First-principles data

| compound | space group | system | observed | method | remark | result |
|---|---|---|---|---|---|---|
| 2H-tungsten disulphide | - | Al_W, dopant: Al, 12.5% | undoped WS2 (2H, P63/mmc): band gap = 1.35 eV (bulk) | HSE06+D3(BJ) | - | theoretical maximum bandgap in the neighbourhood of the Fermi energy 0.673 eV; theoretical HOMO-LUMO energy gap ΔEHL 0.000 eV |
| BaRhO6I | P312 | neutral Rh interstitial, 27-atom cell | - | DFT-r2SCAN | - | theoretical maximum bandgap in the neighbourhood of the Fermi energy 0.572 eV; theoretical HOMO-LUMO energy gap ΔEHL 0.572 eV |
| Ga3BP4 | Amm2, no. 38 | B_i (q = 0), 32-atom simulation cell | - | r2SCAN+D4 | - | theoretical maximum bandgap in the neighbourhood of the Fermi energy 0.741 eV; theoretical HOMO-LUMO energy gap ΔEHL 0.000 eV |
| beta-cristobalite silicon dioxide | I-42d, no. 122 | - | SiO2 (phase not stated): band gap = 9.0 eV (300 K) | r2SCAN+rVV10 | - | theoretical maximum bandgap in the neighbourhood of the Fermi energy 6.566 eV; theoretical HOMO-LUMO energy gap ΔEHL 6.566 eV |
| SrGd2O4 | Fd-3m, no. 227 | Pb_Sr, 1 out of 4 | - | LC-ωPBE | - | theoretical maximum bandgap in the neighbourhood of the Fermi energy 8.848 eV; theoretical HOMO-LUMO energy gap ΔEHL 8.848 eV; cell spin magnetic moment 56 μ_B; largest single-site spin moment (m_max) 6.906 μ_B |
| CsCu3O2 | P-3m1, no. 164 | Pt_Cu, dopant: Pt, 5.56% | - | RS-DDH | doubtful: a missing or small moment may come from starting with too little spin, or none | theoretical maximum bandgap in the neighbourhood of the Fermi energy 2.404 eV; theoretical HOMO-LUMO energy gap ΔEHL 0.000 eV; cell spin magnetic moment 0.000 μ_B; largest single-site spin moment (m_max) 0.000 μ_B |
| chalcopyrite silver aluminium sulfide | - | Sn_S, dopant: Sn, 25% | undoped AgAlS2 (I-42d): band gap = 3.13 eV (single crystal, room-temperature gap) | DFT-PBEsol | - | theoretical maximum bandgap in the neighbourhood of the Fermi energy 0.396 eV; theoretical HOMO-LUMO energy gap ΔEHL 0.396 eV |
| barium nickelate (BaNiO3) | P63mc, no. 186 | Cr_Ni, 1 out of 6 | - | GW (G₀W₀@r2SCAN) | doubtful | theoretical maximum bandgap in the neighbourhood of the Fermi energy 1.708 eV |
| Zn2Sn2PAs3 | C2, no. 5 | Cd_Zn, 1 out of 12 | - | DFT-r2SCAN | - | theoretical maximum bandgap in the neighbourhood of the Fermi energy 0.492 eV; theoretical HOMO-LUMO energy gap ΔEHL 0.492 eV |
| ilmenite-type zinc metastannate | R-3, no. 148 | Mo_Zn, 1 out of 8 | undoped ZnSnO3 (R-3): band gap = 3.7 eV (powder, optical absorption) | DFT-HSE06 | doubtful: the moment doesn't fit the electron count, so bands are partly filled on this k-mesh | theoretical maximum bandgap in the neighbourhood of the Fermi energy 2.265 eV; theoretical HOMO-LUMO energy gap ΔEHL 0.000 eV; cell spin magnetic moment 3 μ_B; largest single-site spin moment (m_max) 1.994 μ_B |
| Cu2CdSiS4 | Pmn21 | Rh substituting for Cd, 1 in 4 | undoped Cu2CdSiS4 (wurtz-stannite, Pmn21): band gap = 2.45 eV (300 K, indirect) | WC | - | theoretical maximum bandgap in the neighbourhood of the Fermi energy 0.337 eV; theoretical HOMO-LUMO energy gap ΔEHL 0.061 eV |
| dolomite-type MnB2SnO6 | - | Sn_Mn (q = 0), 40-atom simulation cell | - | r2SCAN+rVV10 | - | theoretical maximum bandgap in the neighbourhood of the Fermi energy 2.448 eV; theoretical HOMO-LUMO energy gap ΔEHL 2.448 eV |
| MgInGaTe4 | I-4, no. 82 | In_Ga (q = 0), 35-atom simulation cell | - | B1WC | - | theoretical maximum bandgap in the neighbourhood of the Fermi energy 2.166 eV; theoretical HOMO-LUMO energy gap ΔEHL 2.166 eV |
| NaGeSbO5 | C2/c, no. 15 | Ga_Ge, 1 out of 6 | - | r2SCANh | - | theoretical maximum bandgap in the neighbourhood of the Fermi energy 3.125 eV; theoretical HOMO-LUMO energy gap ΔEHL 0.555 eV; cell spin magnetic moment 1 μ_B; largest single-site spin moment (m_max) 0.295 μ_B |
| CdZn3S3Te | Cm, no. 8 | Cd_i (q = 0), 32-atom simulation cell | - | DFT-r2SCAN | - | theoretical maximum bandgap in the neighbourhood of the Fermi energy 0.663 eV; theoretical HOMO-LUMO energy gap ΔEHL 0.663 eV |
| K2PdO2 | Cmc21, no. 36 | Na_K (18-fold site), 1 out of 12 | - | HSE12 | - | theoretical maximum bandgap in the neighbourhood of the Fermi energy 3.838 eV; theoretical HOMO-LUMO energy gap ΔEHL 3.838 eV |
| Ga2B5P6Sb | R3m | neutral Ga-on-B antisite (site 1 of 5), 42-atom cell | - | DFT-r2SCAN | - | theoretical maximum bandgap in the neighbourhood of the Fermi energy 0.272 eV; theoretical HOMO-LUMO energy gap ΔEHL 0.272 eV |
| Cd2ZnS2Se | P3m1, no. 156 | F_i (q = 0), 24-atom simulation cell | - | DFT (LDA) | - | theoretical maximum bandgap in the neighbourhood of the Fermi energy 0.764 eV; theoretical HOMO-LUMO energy gap ΔEHL 0.000 eV |
| SbSeO | - | S_Sb in a sheet, 1 out of 10 | - | mBEEF | - | theoretical maximum bandgap in the neighbourhood of the Fermi energy 0.867 eV; theoretical HOMO-LUMO energy gap ΔEHL 0.774 eV |
| cubic calcium metasilicate perovskite | Pm-3m, no. 221 | - | - | DFT-HSE06 | - | theoretical maximum bandgap in the neighbourhood of the Fermi energy 5.758 eV; theoretical HOMO-LUMO energy gap ΔEHL 5.758 eV |
| AsNbO4 | P-1, no. 2 | Si_As, 1 out of 6 | - | rVV10 | doubtful | theoretical maximum bandgap in the neighbourhood of the Fermi energy 1.377 eV |
| SrMg2CrN4 | Pmn21, no. 31 | S_N (site 1 of 3), 1 out of 16 | - | GW (G₀W₀@r2SCAN) | doubtful | theoretical maximum bandgap in the neighbourhood of the Fermi energy 1.498 eV |
| paraelectric barium monoaluminate | - | Fe_Al, dopant: Fe, 8.33% | undoped BaAl2O4 (P63): band gap = 5.8 eV (approximate) | DFT-PBEsol | - | theoretical maximum bandgap in the neighbourhood of the Fermi energy 1.848 eV; theoretical HOMO-LUMO energy gap ΔEHL 1.848 eV |
| Li2ZnGeS4 | Pc, no. 7 | Si_Ge, 1 out of 8 | undoped Li2ZnGeS4 (β, monoclinic, Pc): band gap = 3.49 eV | DFT-PBEsol | - | theoretical maximum bandgap in the neighbourhood of the Fermi energy 2.669 eV; theoretical HOMO-LUMO energy gap ΔEHL 2.669 eV |
| BaIn2S2Se2 | Cccm, no. 66 | N_S, 1 out of 8 | - | SCAN+rVV10 | - | theoretical maximum bandgap in the neighbourhood of the Fermi energy 1.173 eV; theoretical HOMO-LUMO energy gap ΔEHL 1.173 eV |
| rock-salt SrO | Fm-3m | Er substituting for Sr, 25% Er | undoped SrO (Fm-3m): band gap = 5.8 eV | TPSSh | doubtful | theoretical maximum bandgap in the neighbourhood of the Fermi energy 2.542 eV; theoretical HOMO-LUMO energy gap ΔEHL 0.000 eV; cell spin magnetic moment 2.667 μ_B; largest single-site spin moment (m_max) 2.585 μ_B |
| In2Al5As7 | Cm, no. 8 | Sn_Al (site 2 of 5), 1 out of 15 | - | DFT-HSE06 | - | theoretical maximum bandgap in the neighbourhood of the Fermi energy 1.619 eV; theoretical HOMO-LUMO energy gap ΔEHL 0.000 eV |
| SnSe5 | C2/m, no. 12 | - | - | HSE06+D3(BJ) | - | theoretical maximum bandgap in the neighbourhood of the Fermi energy 0.781 eV; theoretical HOMO-LUMO energy gap ΔEHL 0.781 eV |
| hexagonal magnesium boron nitride | - | As_Mg (4-fold site), 1 out of 18 | - | HSE12s | - | theoretical maximum bandgap in the neighbourhood of the Fermi energy 2.075 eV; theoretical HOMO-LUMO energy gap ΔEHL 0.000 eV; cell spin magnetic moment 1 μ_B; largest single-site spin moment (m_max) 0.131 μ_B |
| MgZn3Si2O8 | C2 | neutral O vacancy (site 1 of 4), 28-atom cell | - | B3LYP | - | theoretical maximum bandgap in the neighbourhood of the Fermi energy 4.595 eV; theoretical HOMO-LUMO energy gap ΔEHL 4.595 eV |
| AgTlI2 | I4/mcm, no. 140 | - | - | B1WC | - | theoretical maximum bandgap in the neighbourhood of the Fermi energy 2.308 eV; theoretical HOMO-LUMO energy gap ΔEHL 2.308 eV |
| Cu3Ga3Se2Te4 | C2 | Cd substituting for Cu (site 1 of 3), 1 in 6 | - | DFT-HSE06 | - | theoretical maximum bandgap in the neighbourhood of the Fermi energy 0.852 eV; theoretical HOMO-LUMO energy gap ΔEHL 0.000 eV |